DFT results

hexagonal hafnium molybdenum nitride HfMoN₂ (space group P6̄m2, No. 187) by r²SCAN -> near-Fermi-level density of states (DOS, window half-width ≈ 0.2 eV) 0.417 states/eV per atom, mean Fermi velocity ⟨vF⟩ 4.483 10⁵ m/s
CsCl-type LiHg (space group Pm-3m), Ag substituting for Hg, 1 in 16 by MACE-MPA-0 (machine-learned potential) -> substitution energy E_sub 0.30 eV
CdHgTe2 (space group P1), neutral Hg vacancy (2-fold site), 24-atom cell, from the pure elements by GGA-PBEsol (remark: doubtful: it includes the strain energy of another functional's geometry) -> energy of formation 1.00 eV
monoclinic Ga₃PAs₂ (space group Cm, No. 8) by GGA-PBE -> atomic volume 22.7 A^3/atom
tetragonal magnesium manganese telluride MgMnTe₂ (space group P4̄m2, No. 115) by RPBE -> maximum local spin moment 4.561 μ_B
ZnAl2Se4 (space group I-4), neutral Zn vacancy, 35-atom cell, from the pure elements by GGA-PBEsol (remark: doubtful: it includes the strain energy of another functional's geometry) -> energy of formation 3.19 eV
monoclinic hafnium tantalum niobium nitride HfTaNb₄N₆ (space group Pm, No. 6), neutral N vacancy (next to 5 Nb and 1 Ta), 24-atom simulation cell, with respect to the elemental phases by r2SCAN+SOC (remark: doubtful: it includes the strain energy of another functional's geometry) -> energy of formation 2.96 eV
3C-carborundum (space group F4̄3m, No. 216), (110) face, H-terminated 7.7 Å slab by PBE0@PBE -> theoretical electronic band gap 3.68 eV [experimental value: bulk SiC (3C, F-43m): band gap 2.36 eV (approximate)]
cubic intermetallic IrInBi (space group F4̄3m, No. 216), (110) face, film thickness 4.6 Å by GGA-PBEsol (remark: doubtful: it includes the strain energy of another functional's geometry) -> specific surface energy 0.91 J/m²
monoclinic ordered In₀.₇₅Al₀.₂₅P (space group Cm, No. 8), (010) face, film thickness 10.3 Å by GGA-PBEsol -> CBM depth below vacuum 4.25 eV
orthorhombic SnSi₂CGe₂ (space group Imm2, No. 44), (100) face, film thickness 3.6 Å by LDA -> IP 4.99 eV
tetragonal CsTlClI (space group P4mm, No. 99), (110) face, film thickness 6.8 Å by r²SCAN -> specific surface energy 0.08 J/m²
Ni2P2S3Te3 (space group Cm), sheet, 1 layer by rev-vdW-DF2 (remark: doubtful) -> work function 4.82 eV
tetragonal strontium titanium trioxide (space group I4/mcm, No. 140), (100) face, film thickness 5.6 Å by GGA-PBE -> IP 5.44 eV [experimental value: SrTiO3 (cubic perovskite, Pm-3m): ionisation energy 7.5 eV ((001) face, photoelectron spectroscopy)]
h-tungstia (space group P6/mmm, No. 191), (112̄0) face, film thickness 12.4 Å by MACE-MPA-0 (machine-learned potential) -> specific surface energy 1.33 J/m²
CSi3 (space group R3m), (11-20) surface, 6.7 Å film by GGA-PBEsol -> near-Fermi-level density of states (DOS, window half-width ≈ 0.2 eV) 0.339 states/eV per atom